Computed values

1. tetragonal Ca₅Bi₂O₂ [P4/mmm, no. 123]: SevenNet-0 (machine-learned potential) ΔHf -1.80 eV per atom
2. monoclinic CuCl₄ [C2/m, no. 12]: PBEsol+DMFT largest screened d-shell local moment in the paramagnetic phase 0.790 μ_B, largest instantaneous d-shell magnetic moment 0.896 μ_B
3. CdHgSSe [Pmn21]: HSE06 hybrid DFT cell volume per atom 27.4 A^3/atom
4. tetragonal Pd₃NiSe₄ [P4₂/m, no. 84], neutral point defect Vac_Se, 32-atom supercell: HSE06 hybrid DFT (remark: doubtful: the average over energy may be far from the value at the Fermi level itself, and can even change the other way) N(E) within ~0.4 eV of EF 0.135 states/eV per atom
5. hexagonal LaNiP [P6₃/mmc, no. 194], point defect Pd_Ni, 1 in every 12 substituted: MACE-MPA-0 (machine-learned potential) energy of substitution -0.33 eV
6. orthorhombic YGe [Pnma, no. 62]: HSE06 hybrid DFT N(E) within ~0.4 eV of EF 0.369 states/eV per atom
7. Ta3MoZn8 [P3m1], neutral Zn vacancy (site 4 of 4), 36-atom cell: r2SCAN meta-GGA N(E) within ~0.4 eV of EF 0.445 states/eV per atom
8. trigonal SnBiSe [P3m1, no. 156], free-standing 2D crystal, number of layers: 1: rVV10 (remark: doubtful) electron work function 3.63 eV
9. monoclinic Hg₃Se₂Te [Cc, no. 9], point defect As_Te, 1 in every 6 substituted: r2SCAN meta-GGA calculated gap between the highest occupied and lowest unoccupied levels 0.000 eV
10. tetragonal Nb₃Ru₄Cu(100) surface [I4/mmm, no. 139], 8.8 Å thin film: DFT (PBEsol) surface formation energy 2.57 J m⁻²
11. trigonal Ti₆CN [P3̄1c, no. 163], neutral point defect Nᵢ, 48-atom supercell, referenced to the pure elements: r2SCAN meta-GGA energy of formation -4.11 eV
12. cubic RhCo₃(311) surface [Pm3̄m, no. 221], 5.4 Å thin film: HSE06 hybrid DFT (remark: doubtful: it includes the strain energy of another functional's geometry) surface formation energy 1.96 J m⁻²
13. rock-salt KBr [Fm-3m], neutral Br vacancy, 54-atom cell: DD-RSH-CAM calculated largest energy gap near the Fermi level 5.035 eV, calculated gap between the highest occupied and lowest unoccupied levels 2.299 eV, total spin magnetic moment of the cell 1 μ_B, largest single-site spin moment (m_max) 0.007 μ_B; vs measured: undoped KBr (NaCl structure, Fm-3m): band gap 7.5 eV (approximate value)
14. monoclinic RbMgMnCl₆(100) surface [C2, no. 5], 13.0 Å thin film: HSE06 hybrid DFT magnetic moment 0.44 μ_B/atom
15. InSnSb [R3m], Tl substituting for In (site 1 of 2), 1 in 8: HSE06 hybrid DFT energy of substitution -0.01 eV
16. orthorhombic WPt₆Cu₅ [Cmmm, no. 65]: r2SCAN meta-GGA ΔHf -0.22 eV per atom
17. orthorhombic Pd₂Al [Pnma, no. 62], point defect Zn_Al, 1 in every 8 substituted: DFT (PBEsol) energy of substitution 1.12 eV
18. trigonal HgZn₃S₃Te(112̄0) surface [P3m1, no. 156], 6.0 Å thin film: DFT (PBEsol) surface formation energy 0.28 J m⁻²
19. tetragonal ScTiPd₂ [P4/mmm, no. 123], neutral point defect Vac_Pd, 32-atom supercell: BEEF-vdW N(E) within ~0.4 eV of EF 1.215 states/eV per atom
20. orthorhombic CaMgGe(100) surface [Pnma, no. 62], 11.1 Å thin film: GW (G₀W₀@r2SCAN) calculated smallest direct gap 0.525 eV
21. tetragonal strontium orthostannate [P4₂/ncm, no. 138]: r2SCAN meta-GGA calculated largest energy gap near the Fermi level 3.646 eV, calculated gap between the highest occupied and lowest unoccupied levels 3.646 eV; vs measured: Sr2SnO4 (Cmce): optical gap 4.6 eV (roughly, at an unstated temperature, by optical absorption)
22. monoclinic SrMn₂F₆ [C2/m, no. 12], point defect Au_Mn, 1 in every 8 substituted: AM05 (remark: not the ground state) total spin magnetic moment of the cell 34 μ_B, largest single-site spin moment (m_max) 4.614 μ_B
23. tetragonal Cu₂GaAsSe₄(100) surface [I4̄2m, no. 121], 14.2 Å thin film: N12-SX E_vac − E_VBM 4.67 eV
24. Ca3Sc2HfAs6 [C2/m]: DFT (PBEsol) ΔHf -1.17 eV per atom
25. ScZrFeSiGe [Cm]: MS0 (remark: doubtful: it includes the strain energy of another functional's geometry) energy relative to the composition-weighted average of ScZrFeGe₂ and ScZrFeSi₂ in their C2/m forms 2.549 meV atom⁻¹
26. trigonal ordered Cd₀.₅Hg₀.₅S(112̄0) surface [P3m1, no. 156], 10.4 Å thin film: HSE12s (remark: doubtful: it includes the strain energy of another functional's geometry) surface formation energy 0.30 J m⁻²
27. rhombohedral Au₈AgZn₆ [R3̄, no. 148]: HSE06 hybrid DFT N(E) within ~0.4 eV of EF 0.238 states/eV per atom
28. monoclinic K₂Zn₃O₄ [C2/c, no. 15], point defect N_O (site 1 of 2), 1 in every 16 substituted: r2SCAN+D3(BJ)-ATM total spin magnetic moment of the cell 1 μ_B, largest single-site spin moment (m_max) 0.584 μ_B
29. Ba2Sr4Bi3O2 [I4/mmm], (100) surface, 7.6 Å film: HSEsol N(E) within ~0.2 eV of EF 0.513 states/eV per atom
30. orthorhombic Y₂RhNiAl(100) surface [Imm2, no. 44], 6.2 Å thin film: DFT (PBEsol) surface formation energy 1.54 J m⁻²
31. rhombohedral BeZn₄S₅(112̄0) surface [R3m, no. 160], 5.6 Å thin film: HSE06 hybrid DFT surface formation energy 0.48 J m⁻²
32. tetragonal FePd₃ [I4/mmm, no. 139], neutral point defect Vac_Pd (site 1 of 3), supercell of 32 atoms, under palladium-rich conditions: HSE06 hybrid DFT (remark: doubtful: it includes the strain energy of another functional's geometry) energy of formation 1.62 eV